Computed values

According to r²SCAN, V3NP (I4/mcm) has a calculated Eg of 0.00 eV. When V3NP (filled Re3B type, Cmcm) is measured, the band gap is 0 eV (a metal, no gap).

At the HSEsol level, ordered Ba0.5Sr0.5PtGe3 (Amm2) shows a calculated Eg of 0.00 eV.

At the r²SCAN level, PrScOS2 (P4/nmm) (remark: doubtful: the cell isn't fully relaxed) shows a calculated Eg of 0.00 eV.

At the HSE06+D3(BJ) level, As4S3Se2 (C2/c) shows a calculated Eg of 1.39 eV.

At the HSE06 level, Ti2Al3InN6 (P1) shows a calculated Eg of 0.98 eV.

At the r²SCAN level, Pd4Ag3Sn2 (C2/m) (on the lattice of Pd4Cu3Sn2) shows a calculated Eg of 0.00 eV.

At the HSE06 level, Cl6CrCuRb2 (P-3m1) (moments aligned ↑↑↓) shows a calculated Eg of 2.20 eV.

According to PBEsol, Cu3In2Sb3Sn (Cm) (uniaxial [010] strain of -3%) has a calculated Eg of 0.00 eV.

At the HSE06 level, In6S7 (P21/m) (-2.25% biaxial strain in the (010) plane, other dimensions held) shows a calculated Eg of 0.56 eV. In the lab, unstrained In6S7 (P21/m) shows a band gap of 0.75 eV (intrinsic dark conductivity).

According to TASK, Al4CuIr3 (I4/mmm) (42% unlike-species pairs, I4/mmm ordering) has a calculated Eg of 0.00 eV.

At the HSE06 level, sodium carbonate (P2_1/m) shows a calculated Eg of 5.66 eV.

According to TASK, C2H8ClN5O (P-1) has a calculated Eg of 5.33 eV.

According to r2SCANh, C10H12N2O8S2 (P-1) (pressurized to 1.5 GPa) has a calculated Eg of 4.81 eV.

At the HSE06 level, IrRu3Zr2 (R-3m) shows a calculated Eg of 0.00 eV.

According to HSE06, BaCu2GeS4 (I222) has a calculated Eg of 1.87 eV. As measured, BaCu2GeS4 (P3121) has a band gap of 2.47 eV (powder).

At the rev-vdW-DF2+U level, Hf3Si2 (P4/mbm) shows a calculated Eg of 0.00 eV.

According to BEEF-vdW, MoNb2P5Ta2 (P-6m2) (uniaxial [11-20] strain of -1.5%) has a calculated Eg of 0.00 eV.

At the HSEsol level, Mo2NiTa (R-3m) shows a calculated Eg of 0.00 eV.

At the HSE06 level, Cr2KO8RbSr (R3m) (+1.5% isotropic strain within the (0001) plane) shows a calculated Eg of 4.49 eV.

At the QSGW level, F6PbRbRh (F-43m) shows a calculated Eg of 6.33 eV.

According to TPSS, Ga2LaMgNi2 (P-3m1) (+1.6% isotropic strain within the (0001) plane) has a calculated Eg of 0.00 eV.

According to B3PW91, hemusite (Cu6MoS8Sn) has a calculated Eg of 2.15 eV.

According to PBEsol, Mg2Hf2Ti (I4/mmm) has a calculated Eg of 0.00 eV.

At the HSE06 level, Ag2Al (Pmmn) (-1.5% isotropic strain within the (001) plane) shows a calculated Eg of 0.00 eV.

At the HSE06+D3 level, Br3CF3Ge (C2/m) (pressurized to 1 GPa) shows a calculated Eg of 4.78 eV.

According to vdW-DF2, MgO3V (Cmcm) (+0.8% isotropic strain within the (100) plane) has a calculated Eg of 1.32 eV.

According to TPSS, BaPbNCl (Pmm2) has a calculated Eg of 0.00 eV.

At the r²SCAN level, Al2CoGe2 (C2/m) shows a calculated Eg of 0.00 eV.

According to rVV10, AuTaF6 (P42/mcm) has a calculated Eg of 1.43 eV.

At the HSE06 level, ordered Mg0.5Zn0.5In (R-3m) (cell parameters taken from AgZnIn2) shows a calculated Eg of 0.00 eV.

At the HSE06 level, Sn5C4O (Immm) (+3% biaxial strain in the (001) plane, other dimensions held) shows a calculated Eg of 0.00 eV.

According to PBEsol, zinc blende cadmium selenide (+1.6% isotropic strain within the (110) plane) has a calculated Eg of 0.36 eV. Experiment gives unstrained CdSe (zincblende, F-43m) a band gap of 1.7 eV (300 K).